First-principles data

trigonal copper iodide (CuI) [#156] by HSE06+D3 -> volume 25.3 Å³/atom [experiment: CuI (F-43m): volume 29.08 Å³/atom (diffraction)]
YCuB4 [Cmmm] by a learned potential, which relaxed it where DFT didn't -> volume, as a learned potential alone relaxes it 9.92 Å³ per atom, formation energy, as a learned potential alone relaxes it -0.387 eV per atom, energy above rivals, as a learned potential alone relaxes it 145 meV per atom